DFT results

Formula & Space group & Case & observed & Functional & Remark & Result \\
\hline
HfMn$_{2}$Ru$_{9}$ & #160 & - & - & DFT-PBE & - & magnetic moment 0.0 Bohr magnetons per atom \\
Zn2NBr & - & sheet & - & DFT-PBE & doubtful & CBM depth below vacuum 3.6 eV \\
InGaSb$_{2}$ & #156 & -1% uniaxial strain parallel to [11$\bar{2}$0] & - & DFT-PBEsol & - & E$_{strain}$ 0.644 meV per atom; σ$_{uniaxial}$ (tensile > 0) -0.622 GPa \\
Eu$_{2}$Ni$_{5}$Cu$_{5}$ & #47 & - & - & PBE+U & - & magnetic moment 1.1 Bohr magnetons per atom \\
InGaAlN$_{3}$ & #8 & under biaxial strain of -1.2% in the (010) plane & - & r2SCAN+rVV10 & - & calculated bandgap energy 1.7 eV \\
LaTiTaNbO8 & P2 & - & - & MS2 & - & maximum spin magnetic moment on a single atom 0.853 Bohr magnetons \\
TaSi$_{5}$C$_{5}$Sn & #143 & +3% uniaxial strain parallel to [11$\bar{2}$0] & - & PET-OMat-S (machine-learned potential) & - & E$_{strain}$ 7.957 meV per atom; σ$_{uniaxial}$ (tensile > 0) 6.681 GPa \\
LaScNiO$_{4}$ & #107 & under 6 GPa & - & DFT-PBEsol & - & unit-cell parameter a 3.630 angstrom; lattice parameter c 11.93 angstrom; density 6.476 g/cm^3; mean NN distance 1.964 angstrom; distance from scandium to the closest atom in its first coordination shell 2.023 angstrom; longest Sc bond length in the first coordination shell 2.023 angstrom \\
CuGeO2 & P4/nmm & - & - & DFT (LDA) & - & density of states within about 0.2 eV of the Fermi energy 0.357 states/eV per atom \\
CrOBr & - & isolated sheet, biaxial strain ε$_{∥}$ = -1.5% & - & DFT-r2SCAN & - & magnetic moment 1.0 Bohr magnetons per atom \\
Ga$_{4}$Al$_{3}$As$_{6}$P & #119 & - & - & MACE-MPA-0 (machine-learned potential) & - & B$_{0}$ 74 GPa \\
MnP-type CrP & - & - & formation enthalpy = -106.7 kJ/mol (298 K, relative to red phosphorus) & DFT-PBEsol & - & formation energy -0.7 eV atom⁻¹ \\
TiCr$_{2}$Si$_{6}$ & #21 & - & - & SevenNet-l3i5 (machine-learned potential) & - & cell volume per atom 13 A^3/atom \\
AlCu & #187 & - & AlCu (η2, C2/m): formation enthalpy = -39.9 kJ/mol & DFT (LDA) & - & formation energy -0.1 eV atom⁻¹ \\
CaMgTe$_{4}$ & #14 & - & - & DFT-PBE & doubtful & average electron effective mass 0.76 m₀ \\
hexagonal MoTe$_{2}$ & - & +1.5% uniaxial strain parallel to [11$\bar{2}$0] & unstrained MoTe2 (P63/mmc): volume = 24.96 Å³/atom (diffraction) & r2SCAN+rVV10 & - & cell volume per atom 26 A^3/atom \\
Bi$_{2}$S$_{3}$ & #166 & (0001) plane strained biaxially by +1.5%, remaining dimensions unchanged & - & PET-MAD-S 1.6+D3(BJ) (machine-learned potential) & - & E$_{strain}$ 4.264 meV per atom; mean biaxial stress (tension positive) 1.696 GPa \\
TiMoCu$_{2}$ & #99 & - & - & SevenNet-0 (machine-learned potential) & doubtful: it relaxed to a cell whose proportions differ from the given one's by over 8% & Voigt–Reuss–Hill shear modulus 41.70 GPa; Hill-averaged Young's modulus 116.3 GPa; elastic constant C$_{11}$ 216.7 GPa; elastic constant C$_{12}$ 172.2 GPa; elastic constant C$_{13}$ 161.2 GPa; elastic constant C$_{33}$ 226.7 GPa \\
zinc-blende ZnSe & F-43m & +1% biaxial strain in the (001) plane & unstrained ZnSe (F-43m): band gap = 2.82 eV & HSE06@PBE & - & calculated E$_{g}$^dir 2.276 eV \\
beta-SnSe & - & +1.6% uniaxial strain parallel to [001] & unstrained SnSe (Fm-3m): volume = 27.27 Å³/atom (diffraction) & rev-vdW-DF2 & - & cell volume per atom 27 A^3/atom \\
4H-Ge & P63/mmc & +2% biaxial strain in the (0001) plane, other dimensions held & - & DFT-PBEsol & doubtful & E$_{strain}$ 9.158 meV per atom \\
Ta$_{2}$SeS & #187 & - & - & PET-MAD-S 1.6 (machine-learned potential) & - & formation energy -0.6 eV atom⁻¹ \\
W$_{3}$MoS$_{4}$Se$_{4}$ & #6 & uniaxial ε_[010] = +1.5%, ε$_{⊥}$ = 0 & - & GFN1-xTB (tight binding) & - & hole effective mass m$_{h}$* harmonically averaged over directions 0.743 m₀; E$_{strain}$ 2.145 meV per atom; σ$_{uniaxial}$ (tensile > 0) 2.512 GPa \\
InGaAsBi & Pmm2 & on the lattice of InGaAsSb & - & DFT-PBE & - & Voigt–Reuss–Hill shear modulus 19.61 GPa; Hill-averaged Young's modulus 52.27 GPa \\
Na$_{2}$LiS$_{3}$ & #38 & - & - & DFT-r2SCAN & doubtful: it includes the strain energy of another functional's geometry & formation energy -1.0 eV atom⁻¹ \\
Al2PbSnO6 & P4/mmm & - & - & DFT (LDA) & doubtful & density of states within about 0.2 eV of the Fermi energy 0.337 states/eV per atom \\
PdPtS$_{2}$ & #47 & Pmmm ordering, 33% unlike pairs & - & LAK & doubtful: it includes the strain energy of another functional's geometry & total energy with respect to the Pmm2-ordered phase 1.126 meV per atom \\
In$_{2}$GaAlO$_{4}$ & #164 & - & - & MACE-MPA-0 (machine-learned potential) & - & Voigt–Reuss–Hill shear modulus 64.67 GPa; Hill-averaged Young's modulus 166.7 GPa; elastic constant C$_{11}$ 243.3 GPa; elastic constant C$_{12}$ 98.86 GPa; elastic constant C$_{13}$ 35.34 GPa; elastic constant C$_{33}$ 359.8 GPa \\
BaPb$_{3}$Al$_{2}$Bi$_{2}$O$_{12}$ & #107 & - & - & DFT-PBE & - & cell volume per atom 14 A^3/atom \\
Cu$_{2}$CoNiO$_{4}$ & #15 & - & - & PBE+U & - & magnetic moment 0.0 Bohr magnetons per atom \\
Al2AsN & Cm & -0.5% biaxial strain in the (010) plane & - & SevenNet-l3i5 (machine-learned potential) & - & cell volume per atom 16 A^3/atom \\
CrNbS$_{4}$ & #65 & - & - & DFT (LDA) & - & density of states within about 0.2 eV of the Fermi energy 0.583 states/eV per atom; spin polarisation of the electronic states near the Fermi level 15.32 %; maximum spin magnetic moment on a single atom 1.972 Bohr magnetons \\